r2SCAN meta-GGA gives In2PbO4 (Pnma, orthorhombic) a magnetic moment of 0.00 μB per atom. r2SCAN meta-GGA predicts that Sn6MgO12 (R-3, rhombohedral) has a contrast of the reflectance between polarisations at 633 nm of 2 points, a mean ε2 of the transitions between bands from 800 to 2500 nm of 2.4, a mean absorption of a small sphere in water from 700 to 1350 nm of 30.9 μm² per μm³ and a mean absorption of a small sphere in water from 400 to 700 nm of 2.9 μm² per μm³. r2SCAN meta-GGA predicts that Cu2MgGe (Cmcm, orthorhombic) has a phonon-limited resistivity at 300 K of 10.8 μΩ cm. r²SCAN, from the Fermi surface predicts that SrAuIn4 (Cmcm) has a mean plasma frequency of 4.63 eV. full matrix elements in PBEsol, on HSE06's bands gives Be3CdSe4 (Pmn21, orthorhombic) (carriers: holes) a hole mobility from full matrix elements of 120 cm²/(V s). r2SCAN meta-GGA predicts that Sn2GeOsS4 (P1, triclinic) has a volume of 21.6 Å³ per atom. r2SCAN meta-GGA gives MgGeTeO6 (P312, trigonal) a bulk modulus of 216 GPa. r²SCAN+rVV10 predicts that a (0001) slab of copper ditelluride (P-3m1, trigonal) has a work function of 4.99 eV. r2SCAN meta-GGA predicts that Mo4TcSiB2 (Fmm2) has a magnetic moment of 0.00 μB per atom. at 0 K, r²SCAN gives AlTaO4 (I41md) a largest clamped Pockels coefficient r of 10.73 pm/V, a clamped n³r in the best direction of 96.6 pm/V and a largest clamped n³r over the permittivity along the field of 3.56 pm/V. r²SCAN+U gives SrMnC2O6 (P63/m, hexagonal) a bulk modulus of 87 GPa. TASK gives GeSi7C8 (Pmm2, orthorhombic) a calculated band gap of 1.88 eV. HSE06 hybrid DFT gives NaLiTa2O4 (P-3m1) a calculated band gap of 2.56 eV. r2SCAN meta-GGA predicts that RuNiSi4 (P4/mmm, tetragonal) has a magnetic moment of 0.00 μB per atom. HISS gives zinc-blende beryllium oxide a calculated band gap by HISS of 9.70 eV and a calculated excess of the least direct gap over the band gap by HISS of 1.07 eV. In the lab, BeO (adamantine) shows a band gap of 10.5 eV (300 K). r2SCAN meta-GGA gives Nb2TiZrO6N2 (P-1, triclinic) a calculated least direct gap of 2.49 eV. r²SCAN+rVV10 predicts that Hf2Sb3 (P4/nmm) has a plasma frequency along a of 4.36 eV, a plasma frequency along b of 4.36 eV, a plasma frequency along c of 1.13 eV and a highest plasma frequency of any direction of 4.36 eV. r2SCAN meta-GGA gives bismuth dioxide (C2/c, monoclinic) a calculated band gap of 1.65 eV. Measurements on it find an optical gap of 2.0 eV (at an unstated temperature). r²SCAN+rVV10 gives BeMg4Se5 (I-4, tetragonal) a shear modulus of 22 GPa and a Young's modulus of 58 GPa. r2SCAN meta-GGA predicts that AgAsTeO6 (P-31c) has a bulk modulus of 92 GPa. Boltzmann equation in the hybrid HSE06 predicts that ScTlTe2 (R-3m, rhombohedral) (temperature: 300) has a mean lattice thermal conductivity at 300 K by the Boltzmann equation in HSE06 of 0.95 W/(m K), a lattice thermal conductivity in its worst direction at 300 K by the Boltzmann equation in HSE06 of 0.70 W/(m K), a ratio of the best direction's lattice thermal conductivity to the worst's at 300 K by the Boltzmann equation in HSE06 of 1.52, a mean width of the phonons, as a share of their frequency, at 300 K by the Boltzmann equation in HSE06 of 4.85 % and a share of the lattice thermal conductivity that is tunnelling between modes at 300 K by the Boltzmann equation in HSE06 of 8.30 %. r²SCAN+rVV10 gives PdSi4O9N2 (P-1) a shear modulus of 30 GPa and a Young's modulus of 70 GPa. r²SCAN+rVV10 predicts that a (001) slab of ScSbTe (P4/nmm, tetragonal) has a surface energy of 0.56 J/m². r²SCAN+rVV10 predicts that Ca3Tl4O9 (C2/m, monoclinic) has a bulk modulus of 128 GPa.